Compound & Space group & Method & Theoretical band gap [eV] & experiment \\
\hline
Ba2PbSi2O6(SO4) & Pnma & HSE06 hybrid DFT & 5.23 & - \\
C30H28F4N12O6 & P-1 & r²SCAN+rVV10 & 3.01 & - \\
LiGeBO4 & I-4 & HSE06 hybrid DFT & 6.79 & - \\
post-aragonite SrCO3 & - & HSE06 hybrid DFT & 6.60 & - \\
Sr2GeI6 & R-3m & HSE06 hybrid DFT & 2.36 & - \\
CdInSbS & R3m & HSE06 hybrid DFT & 0.28 & - \\
Ta4MoSe10 & Cm & HSE06 hybrid DFT & 0.00 & - \\
Na4PuO4(OH)3·2H2O & P-1 & HSE06 hybrid DFT & 3.62 & - \\
K2BeF4 & Pnma & HSE06 hybrid DFT & 9.45 & - \\
Y4Sb2AsSe & P2/m & r²SCAN+rVV10 & 0.00 & - \\
Cs2La2HfS6 & C2/m & r²SCAN+rVV10 & 2.64 & - \\
CsRb2PuBr5 & Immm & HSE06 hybrid DFT & 0.81 & - \\
Cs4La3YO8 & R-3m & HSE06 hybrid DFT & 3.83 & - \\
Ca4Pt & Pm-3m & r2SCAN meta-GGA & 0.00 & - \\
Zr6PtZn & I4/mmm & r2SCAN meta-GGA & 0.00 & - \\
Cu4Zn3 & I4/mmm & r2SCAN meta-GGA & 0.00 & - \\
Sr2GdPaO6 & Fm-3m & HSE06 hybrid DFT & 4.39 & - \\
Rb2OsO2Br4 & I4/mmm & r²SCAN+rVV10 & 1.90 & - \\
Mn12O5F19 & P1 & HSE06 hybrid DFT & 0.00 & - \\
monoclinic GdAl3(BO3)4 & C2 & HSE06 hybrid DFT & 7.06 & GdAl3(BO3)4 (R32): optical gap 7.08 eV (UV transmission cut-off edge) \\
Nb5S8 & P312 & HSE06 hybrid DFT & 0.00 & - \\
Tl2BaRuF8 & P2/m & HSE06 hybrid DFT & 2.64 & - \\
EuNpN3 & Imma & HSE06 hybrid DFT & 0.47 & - \\
MnFe3Nb8O24 & P1 & HSE06 hybrid DFT & 2.40 & - \\
C8H12O2 & P2_1/c & r²SCAN+rVV10 & 4.64 & - \\
BaYF5 & P4/mmm & HSE06 hybrid DFT & 8.76 & - \\
SbO2(OH) & Fdd2 & HSE06 hybrid DFT & 3.16 & - \\
LiSiB & F-43m & HSE06 hybrid DFT & 0.68 & - \\
SrPtCl6 & R-3m & HSE06 hybrid DFT & 2.79 & - \\
Na2AgRuF8 & Cmmm & HSE06 hybrid DFT & 1.39 & - \\
VCoGa & P-62m & r2SCAN meta-GGA & 0.00 & - \\
SrGeP2 & I-42d & HSE06 hybrid DFT & 1.32 & - \\